Computed values

Formula	Symmetry	Case	Functional	Remark	Result	experiment
NaBiSTe	R3m	-	HSE06 hybrid DFT	-	heat of formation -0.68 eV per atom	-
Sb2AlP2As	P-3m1	-	TM	-	average DOS within approximately ±0.2 eV of the Fermi level 0.369 states/eV per atom	-
Mg3Cu2In intermetallic	P4/mmm	+0.75% biaxial strain in the (001) plane	DFT (PBEsol)	doubtful: the k-mesh, or the interpolation on it, may be too coarse	strain-induced change in total energy 1.059 meV atom⁻¹; average of the two in-plane principal stresses (tension taken as positive) 0.603 GPa	-
GaAl2Sb3 (gallium aluminum antimonide)	Imm2	-	DFT (PBEsol)	-	V/N 29.1 Å^3/atom	-
BaCa3Te4 (barium calcium telluride)	Cmmm	-	r²SCAN+rVV10	-	heat of formation -1.94 eV per atom	-
LaYRhCu intermetallic	Amm2	-	HSE06 hybrid DFT	-	average DOS within approximately ±0.2 eV of the Fermi level 0.537 states/eV per atom; mean magnitude of the group velocity on the Fermi surface 4.887 10⁵ m/s	-
Cs3RbBr3I	Amm2	-	WC	doubtful	harmonic mean of the directional hole effective masses 2.041 m_e	-
HfTiOS	P-3m1	-	r²SCAN+SOC	-	average DOS within approximately ±0.2 eV of the Fermi level 0.560 states/eV per atom	-
Sr2Au2MgO2Se2	I4/mmm	-	DFT (PBEsol)	-	minimum optical phonon frequency ω_min at the Γ point (imaginary modes negative) -66.56 cm^-1	-
Ba2LuVO6 (barium lutetium vanadium oxide)	Fm-3m	-	r2SCAN meta-GGA	-	effective mass of electrons 0.96 m_e	-
Y3Cd2Ag	P4/mmm	-	r2SCAN meta-GGA	-	heat of formation -0.39 eV per atom	-
KBiF4 (potassium bismuth fluoride)	I41/amd	-	r2SCAN meta-GGA	doubtful	harmonic mean of the directional hole effective masses 3.444 m_e	-
Cu4SnSiS6	Cm	-2.4% biaxial strain in the (001) plane	PET-OMat-S (machine-learned potential)	-	minimum optical phonon frequency ω_min at the Γ point (imaginary modes negative) 59.02 cm^-1	-
TaRhIr2 intermetallic	P4/mmm	-	PET-OMAD-S (machine-learned potential)	-	isotropic shear modulus μ (Hill approximation) 186.4 GPa; Young's modulus E in the Hill approximation 462.5 GPa; C11 487.1 GPa; C12 200.3 GPa; C13 205.3 GPa; C33 479.8 GPa	-
Sn2Pb3Se2Te3	R3m	-0.8% uniaxial strain along [1-100]	r2SCAN meta-GGA	-	cell parameter along the c axis 54.95 Å; ρ_calc 7.370 g/cm³; ⟨dNN⟩ 3.113 Å; shortest Se–X distance (X in the first shell) 3.011 Å; longest Se–neighbour distance in the first coordination sphere 3.119 Å	-
MoSi	P213	-	MACE-MPA-0 (machine-learned potential)	-	minimum optical phonon frequency ω_min at the Γ point (imaginary modes negative) 107.3 cm^-1	-
WMoRh6 intermetallic	P-6m2	-	MACE-MPA-0 (machine-learned potential)	-	bulk modulus B 315 GPa	-
Sr2CdSb2 (strontium cadmium antimonide)	Cmc21	-	DFT (PBEsol)	-	minimum optical phonon frequency ω_min at the Γ point (imaginary modes negative) 50.93 cm^-1; direction-averaged lattice contribution to the thermal conductivity at room temperature 1.194 W m⁻¹ K⁻¹; κl,avg (300 K, no isotope scattering) 1.196 W m⁻¹ K⁻¹	-
iron(IV) fluoride	Cmmm	+0.75% uniaxial strain along [100]	rVV10	not the ground state	magnetization M 0.00 μ_B/atom	-
RhGaS (rhodium gallium sulfide)	Pmn21	+1% uniaxial strain along [010]	HSE06 hybrid DFT	-	V/N 16.1 Å^3/atom	-
FeCu3 intermetallic	P4/mmm	-	DFT (PBEsol)	-	magnetization M 0.00 μ_B/atom	-
Cu2AlGaTe4	I-4	-	HSE06 hybrid DFT	-	calculated band gap 1.63 eV	Cu2AlGaTe4 (alloy, I-42d): band gap 1.42 eV (nanostructure)
CoAlGe (cobalt aluminum germanide)	P4/nmm	-	HSE06 hybrid DFT	-	average DOS within approximately ±0.2 eV of the Fermi level 0.250 states/eV per atom; degree of spin polarisation around EF 3.37 %; isotropic shear modulus μ (Hill approximation) 79.07 GPa; Young's modulus E in the Hill approximation 197.0 GPa; C11 235.7 GPa; C12 40.72 GPa	-
InAl3N4 (indium aluminum nitride)	Amm2	+3% biaxial strain in the (001) plane	TASK	-	calculated band gap 3.10 eV	-
Hg4CdSe4Te	Imm2	-	r²SCAN+rVV10	-	heat of formation -0.29 eV per atom	-
Ru4PtAl5 intermetallic	P4/mmm	on the lattice of Co4PtAl5	r²SCAN-L	-	average DOS within approximately ±0.2 eV of the Fermi level 0.508 states/eV per atom	-
Cu2Al2STe3	C2	-	r²SCAN+D3(BJ)-ATM	-	calculated band gap 1.44 eV	-
Rb3SbTe3	R3m	on the lattice of Cs3SbTe3	HSE06 hybrid DFT	-	calculated band gap 2.00 eV	-
ScAl2CNO	R-3m	+3% uniaxial strain along [11-20], other dimensions held	HSE06 hybrid DFT	-	calculated band gap 0.99 eV	-
Ag4Al	Immm	-	GAM	-	average DOS within approximately ±0.2 eV of the Fermi level 0.271 states/eV per atom	-
zinc blende cobalt mononitride	-	-	DFT-LDA	-	V/N 9.0 Å^3/atom	-
Cu2GaBSe4	I-4	-	PET-MAD-S 1.6 (machine-learned potential)	-	heat of formation -0.38 eV per atom	-